Computed values

Ba2STe (space group R3m) by revTPSS => theoretical min. direct gap 2.753 eV
calcium zinc oxide (CaZn7O8) (space group P3m1), +2.25% biaxial strain in the (10-10) plane by PBE0 => theoretical min. direct gap 3.373 eV
Ti3GeO8 (space group Pmmm) by r2SCAN+D3(BJ) => theoretical min. direct gap 1.892 eV
tungsten nitride (WN2) (space group Fd-3m), +3.6% biaxial strain in the (001) plane, other dimensions held by DD-r2SCANH => theoretical min. direct gap 1.001 eV
AgLiSO4 (space group I-4) by HSE06 => theoretical min. direct gap 5.315 eV
AgSiP (space group R3m) by r2SCANh => theoretical min. direct gap 1.798 eV
Zr2SSe2Te (space group Pm), +2.4% uniaxial strain along [001] by HSE06+D3(BJ) => theoretical min. direct gap 0.412 eV, strain energy E_s 4.624 meV per atom, σ_uniaxial (tensile > 0) 2.518 GPa
molybdenum nitride (MoN2) (space group P63/mmc), +1.6% uniaxial strain along [1-100] by HSE06 => theoretical min. direct gap 1.526 eV
cadmium mercury selenide (Cd3HgSe4) (space group R3m) by HSE06 => theoretical min. direct gap 0.867 eV
LaLuCu2O2Se2 (space group P4mm) by HSE06 => theoretical min. direct gap 2.128 eV
barium magnesium arsenide (Ba3Mg2As4) (space group C2/m), at 3 GPa by r2SCAN0 => theoretical min. direct gap 0.371 eV
indium aluminum nitride (In2Al3N5) (space group R-3m), +2% uniaxial strain along [11-20], other dimensions held by HSE06 => theoretical min. direct gap 3.469 eV
AlBN2 (space group Pmc21), +1% biaxial strain in the (001) plane by HSE06 => theoretical min. direct gap 5.936 eV
lead silicide (PbSi7) (space group Cm) by HSE06 => theoretical min. direct gap 0.737 eV
gallium aluminum nitride (GaAl3N4) (space group Cm), -0.5% biaxial strain in the (001) plane by PBEsol => theoretical min. direct gap 3.473 eV; vs measured: GaAl3N4 (alloy, P63mc): band gap 5.2 eV (film, doped, 295 K, photoluminescence)
TeAsCl (space group P63mc), -2.4% uniaxial strain along [1-100] by DD-RSH-CAM => theoretical min. direct gap 1.915 eV
B3P2Sb (space group Imm2), +3.6% uniaxial strain along [100] by HSE06 => theoretical min. direct gap 1.476 eV
Ti2Ge3C5 (space group R3m), on the lattice of Ti2Si3C5 by HSE06 => theoretical min. direct gap 2.329 eV
SnGa4Sb2Te (space group I-42m), at 4 GPa by HSE06 => theoretical min. direct gap 1.180 eV
Mg4SSe3 (space group R3m) by GW (G0W0@HSE06) => theoretical min. direct gap 4.571 eV
sodium yttrium bismuth oxide (Na2YBiO4) (space group P2/m) by r2SCAN+D3(BJ) => theoretical min. direct gap 2.834 eV
CdTlPCl6 (space group P312) by r2SCAN => theoretical min. direct gap 3.036 eV
rock-salt ZnO (space group Fm-3m) by HSE06@PBE => theoretical min. direct gap 3.802 eV; vs measured: ZnO (P63mc): band gap 3.37 eV (powder, 10 K, photoluminescence)
TiO2-II, -1.2% uniaxial strain along [010] by GFN1-xTB (tight binding) => theoretical min. direct gap 2.014 eV; vs measured: unstrained TiO2 (anatase, I41/amd): smallest direct gap 3.5 eV
sodium barium silver bromide (NaBa2AgBr6) (space group R3), at 1 GPa by PBEsol => theoretical min. direct gap 2.906 eV
Zn4S3Se (space group P-4m2), at 8 GPa by r2SCAN => theoretical min. direct gap 2.774 eV
scandium indium aluminum nitride (ScInAlN3) (space group P3m1), -0.75% uniaxial strain along [1-100] by HSE12 => theoretical min. direct gap 3.862 eV
BiSrCaAsO6 (space group R3) by PBEsol => theoretical min. direct gap 2.629 eV
MgGeO3 (space group R32) by HSE06 => theoretical min. direct gap 5.019 eV; vs measured: MgGeO3 (Pbca): optical gap 5.68 eV (polycrystal, 295 K, diffuse reflectance)
barium indium oxide (Ba3In2O6) (space group I4/mmm) by r2SCAN+D3(BJ) => theoretical min. direct gap 1.968 eV
scheelite-type VScO4 (space group I41/a), -0.75% biaxial strain in the (001) plane by HSE06 => theoretical min. direct gap 4.003 eV; vs measured: unstrained VScO4 (I41/amd): optical gap 3.49 eV (77 K, lowest band of the luminescence excitation spectrum)
Ga2Al2SbAs3 (space group Pmm2), -0.75% biaxial strain in the (001) plane by DD-RSH-CAM => theoretical min. direct gap 1.442 eV